C4H14Br4N2Sn (P21/c): theory against experiment

Volume
- measured: 13.13 Å³/atom (298 K, diffraction)
- calculated, r2SCAN+rVV10: 12.49 Å³/atom